{"compound": "Al4In2NP5", "space_group": "Cm", "method": "GGA-PBEsol", "average volume per atom [Å3/atom]": 20}
{"compound": "GaInTe2", "space_group": "P-6m2", "system": "under biaxial strain of +1.6% in the (0001) plane", "method": "PET-OMAD-S+D3(BJ) (machine-learned potential)", "average volume per atom [Å3/atom]": 31}
{"compound": "Al2O5Zr", "space_group": "Cmcm", "method": "GGA-PBEsol", "calculated energy gap [eV]": 4.8}
{"compound": "Cd3PBi", "space_group": "Cmme", "method": "GGA-PBEsol", "maximum distance from Bi to its first-shell neighbors [Å]": 3.281}
{"compound": "S2W", "space_group": "P63/mmc", "system": "under biaxial strain of +3.6% in the (0001) plane", "method": "PBE+D3(BJ)", "cell parameter a [Å]": 3.266, "lattice parameter c [Å]": 11.99, "ρ [g/cm3]": 7.433, "mean NN distance [Å]": 2.433, "min. W–1NN distance [Å]": 2.433, "maximum distance from W to its first-shell neighbors [Å]": 2.433, "expt.": "unstrained S2W (P63/mmc): density = 7.6 g/cm³; unstrained S2W (tungstenite, P63/mmc): a = 3.18 Å"}
{"compound": "AlCHfNb", "space_group": "P-3m1", "method": "PET-MAD-S 1.6 (machine-learned potential)", "formation energy per atom [eV/atom]": -0.7}
{"compound": "ZrSiC2", "space_group": "R3m", "method": "PET-OMat-S (machine-learned potential)", "G_H [GPa]": 54.36, "Young's modulus (Voigt–Reuss–Hill average) [GPa]": 145.8, "C11 [GPa]": 263.0, "C12 [GPa]": 81.47, "C13 [GPa]": 90.27, "C33 [GPa]": 335.4}
{"compound": "CoGe4Ni2Pd", "space_group": "Pm", "method": "GGA-PBE", "remark": "doubtful: the average over energy may be far from the value at the Fermi level itself, and can even change the other way", "DOS near E_F (about ±0.2 eV) [states/eV per atom]": 0.318}
{"compound": "GaO6V3", "space_group": "R3", "method": "GGA-PBE", "formation energy per atom [eV/atom]": -1.9}
{"compound": "Nb2Ru5Ta2Ti", "space_group": "P4/mmm", "method": "GGA-PBE", "formation energy per atom [eV/atom]": -0.4}
{"compound": "2H-S2Sn", "system": "under biaxial strain of -0.8% in the (0001) plane", "method": "GW (G0W0@PBE)", "calculated lowest direct bandgap [eV]": 2.678, "expt.": "unstrained S2Sn (P-3m1): smallest direct gap = 2.88 eV (optical measurement)"}
{"compound": "HfO8SiZr2", "space_group": "Cmm2", "method": "PBE0", "calculated lowest direct bandgap [eV]": 4.908}